First-principles data

We ran HSE06 on In$_4$AlP$_3$Sb$_2$ (#44) and found that its cell volume per atom is 28.0 A^3/atom.
When AgAl3 (Pmmn) is calculated with SCAN, the average DOS within approximately ±0.2 eV of the Fermi level is 0.287 states/eV per atom.
We ran rSCAN on Cu$_3$SbSe$_4$ (#121) (+2% uniaxial strain along [001]) and found that its computed band-gap energy is 0.00 eV. As measured, unstrained Cu3SbSe4 (I-42m) has a band gap of 0.31 eV.
When Pb$_5$S$_2$SeTe$_2$ (#107) (+1.6% biaxial strain in the (110) plane) is calculated with r2SCAN, the cell length a is 4.447 Å, the cell parameter along the c axis is 32.48 Å, the density ρ is 7.418 g/cm3, the average nearest-neighbour interatomic distance is 2.934 Å, the smallest first-neighbour distance of selenium is 2.853 Å and the maximum first-shell Se–neighbour separation r$_{max}$ is 3.178 Å.
We ran r2SCAN on Pt3Au (Pm-3m) (remark: without LO-TO splitting) and found that its top zone-centre optical mode is 180 cm-1.
We ran HSEsol on CH$_7$P$_7$O$_4$ (#7) and found that its computed lowest direct bandgap is 2.350 eV.
We ran N12 on Sc$_2$InAl$_2$N$_5$ (#2) and found that its electron effective mass is 0.65 m_0.
When Y2HfZrZn12 (P-6m2) is calculated with PBEsol, the reflectivity at 589 nm is 55.44 %, the n(589 nm) is 2.392, the absorption index k at 589 nm is 3.157, the n(193 nm) is 1.200 and the absorption index k at 193 nm is 2.518.
We ran HSE06 on BaZn2Si (Cmcm) and found that its cell volume per atom is 23.3 A^3/atom.
When MgNa2SnSe4 (I-4) is calculated with PET-OMat-S (machine-learned potential) (remark: doubtful: it relaxed to a cell whose proportions differ from the given one's by over 8%), the formation enthalpy is -0.91 eV atom⁻¹.
When Li$_2$SnF$_6$ (#150) (+2% biaxial strain in the (10-10) plane, other dimensions held) is calculated with evGW0@r2SCAN, the computed lowest direct bandgap is 10.70 eV.
We ran rev-vdW-DF2 on beta-O (R-3m) (at 0.5 GPa) and found that its net magnetization is 1.00 μB per atom.
When MgTiO$_3$ (#87) is calculated with r2SCAN, the cell volume per atom is 13.5 A^3/atom. As measured, MgTiO3 (R-3) has a volume of 10.26 Å³/atom (diffraction).
When V$_5$CuOs$_4$ (#123) is calculated with PET-OMat-S (machine-learned potential), the cell volume per atom is 13.6 A^3/atom.
We ran r2SCAN on Ta3Pt3Cu4 (P3m1) (on the lattice of Ta3Co3Cu4) and found that its average DOS within approximately ±0.2 eV of the Fermi level is 0.518 states/eV per atom.
We ran MS-B86bl on Hf$_2$TaWCr$_8$ (#115) and found that its average DOS within approximately ±0.4 eV of the Fermi level is 0.830 states/eV per atom.